At the PBE level, CsLiWO4 (I-4) shows a lowest optical phonon at the zone centre (negative if imaginary) of 39.30 cm⁻¹ and a mean electronic relative permittivity of 2.499.
According to SevenNet-l3i5 (machine-learned potential), LiBSiSe4 (I-4) has a lowest optical phonon at the zone centre (negative if imaginary) of 74.59 cm⁻¹.
At the PBEsol level, rock-salt InSb (under uniaxial strain of +1% in the [111] direction) shows a lowest optical phonon at the zone centre (negative if imaginary) of 108.6 cm⁻¹.
According to PBE, vacancy-ordered double perovskite Rb2TeCl6 (Fm-3m) (-2.4% (001) biaxial strain) has a lowest optical phonon at the zone centre (negative if imaginary) of -29.58 cm⁻¹, a mean electronic relative permittivity of 3.177, a long-wavelength refractive index (mean over directions) of 1.782 and a birefringence (extraordinary less ordinary index) of -0.004. Experimentally, unstrained Rb2TeCl6 (Fm-3m) has a refractive index of 1.867 (powder, at 589 nm, grain immersion in white light).